Calculated properties

MoO<sub>2</sub> (P6<sub>3</sub>/mmc, #194) was studied in HSE06+D3, where its theoretical band gap equals 1.19 eV.
MgCdTe2 (I-42d) was studied in an optimally tuned hybrid with spin-orbit coupling, where its theoretical band gap equals 2.84 eV.
Al<sub>2</sub>Se<sub>3</sub> (Cc, #9) was studied in HSE06, where its theoretical band gap equals 2.90 eV. Experimentally, it has a band gap of 3.1 eV.
SnIrI5 (P41) (no spin) was studied in r2SCAN, where its theoretical band gap equals 1.69 eV.
Within r2SCAN+rVV10, CoAlGe<sub>2</sub>Te<sub>6</sub> (R3, #146) is found to have a theoretical band gap of 1.02 eV.
Within HSE06, K2Mg2BiSb (P4mm) is found to have a theoretical band gap of 1.45 eV.
CaSnTe<sub>2</sub> (Cmcm, #63) was studied in HSE06, where its theoretical band gap equals 0.59 eV.
Within HSE06, FeNbO4 (I41md) is found to have a theoretical band gap of 3.38 eV. In experiments on FeNbO4 (phase not stated), the band gap is 2.05 eV (indirect, photoelectrolysis quantum efficiency).
Cd<sub>2</sub>Al<sub>4</sub>S<sub>7</sub> (Fmm2, #42) was studied in G0W0 with spin-orbit coupling, where its theoretical band gap equals 3.17 eV.
Within r2SCANh, Ag<sub>8</sub>PbMg<sub>16</sub>HgGa<sub>6</sub>S<sub>32</sub> (P-42m, #111) is found to have a theoretical band gap of 1.51 eV.
Within r2SCAN, CsEuF<sub>4</sub> (Pnma, #62) is found to have a theoretical band gap of 0.86 eV.
Within r2SCAN+D4, W<sub>8</sub>Sb<sub>3</sub>As<sub>3</sub>Se<sub>16</sub> (P3, #143) is found to have a theoretical band gap of 1.01 eV.
Within HSE06, AuB<sub>6</sub>N<sub>4</sub> (P-3, #147) is found to have a theoretical band gap of 0.00 eV.
Within HSE06, MgZn5Ti12O30 (P1) is found to have a theoretical band gap of 4.34 eV.
K<sub>4</sub>Co<sub>2</sub>W<sub>2</sub>N<sub>7</sub> (P-1, #2) was studied in HSE06, where its theoretical band gap equals 1.58 eV.
Within HSE06, LiCd2AlSiP4 (C2) is found to have a theoretical band gap of 2.05 eV.
SrIrSb (Pnma, #62) was studied in HSE06, where its theoretical band gap equals 0.00 eV.
Within HSE06, Ba<sub>9</sub>Bi<sub>2</sub>Te<sub>6</sub> (P2<sub>1</sub>/c, #14) is found to have a theoretical band gap of 1.22 eV.
Pb<sub>2</sub>Pa<sub>2</sub>O<sub>7</sub> (Fd-3m, #227) was studied in HSE06, where its theoretical band gap equals 2.74 eV.
Within HSE06, KNaSn<sub>2</sub>O<sub>2</sub>F<sub>6</sub> (Pnma, #62) is found to have a theoretical band gap of 4.91 eV.
La<sub>2</sub>LuGa<sub>4</sub>AlO<sub>12</sub> (Ibca, #73) was studied in r2SCAN, where its theoretical band gap equals 4.02 eV.
Within r2SCANh, SrGe(PO<sub>4</sub>)<sub>2</sub> (C2/m, #12) is found to have a theoretical band gap of 6.35 eV.
RbNa<sub>2</sub>Bi<sub>3</sub>Te<sub>3</sub>S<sub>3</sub> (C2/m, #12) was studied in HSE06, where its theoretical band gap equals 1.82 eV.
Within G0W0 with spin-orbit coupling, SiTe<sub>4</sub>O<sub>4</sub>F<sub>20</sub> (I-4, #82) is found to have a theoretical band gap of 8.69 eV.
LuSc(BO3)2 (R-3) was studied in HSE06, where its theoretical band gap equals 6.59 eV.
Within rev-vdW-DF2, BiIn<sub>2</sub>AsS<sub>2</sub> (P3m1, #156) is found to have a theoretical band gap of 0.16 eV.
Sc<sub>2</sub>Te<sub>3</sub> (P2<sub>1</sub>/m, #11) was studied in r2SCAN+rVV10 (remark: without spin-orbit coupling), where its theoretical band gap equals 0.33 eV.
MgAs<sub>2</sub>O<sub>4</sub> (P4<sub>2</sub>/mbc, #135) was studied in HSE06, where its theoretical band gap equals 4.16 eV.
Zn<sub>2</sub>AlSbSe<sub>2</sub> (Imm2, #44) was studied in DD-RSH-CAM with spin-orbit coupling, where its theoretical band gap equals 2.02 eV.
Within HSE06, Sr2GdRuO6 (P21/c) is found to have a theoretical band gap of 2.40 eV.
Within HSE06, BaC<sub>2</sub> (P3<sub>1</sub>21, #152) is found to have a theoretical band gap of 3.56 eV.
HgCdGa<sub>3</sub>As<sub>3</sub>Se<sub>2</sub> (Cc, #9) was studied in r2SCAN, where its theoretical band gap equals 0.61 eV.